DFT results

Compound & Space group & Theory & Calculated SOC-corrected band gap [eV] & observed \\
\hline
SrSnO$_3$ (strontium stannate) & Pnma & HSE06 & 3.58 & SrSnO3 (perovskite, Pnma): optical gap 4.06 eV \\
InSb (indium antimonide) & F$\bar{4}$3m & HSE06 & 0.09 & band gap 0.17 eV (298 K) \\
InN (indium nitride) & P6$_3$mc & dielectric-dependent hybrid r²SCAN & 0.79 & InN (wurtzite, P63mc): band gap 0.7 eV (298 K, approximate) \\
MgSiAs$_2$ (magnesium silicon arsenide) & I$\bar{4}$2d & HSE06 & 1.76 & optical gap 1.83 eV (at an unstated temperature) \\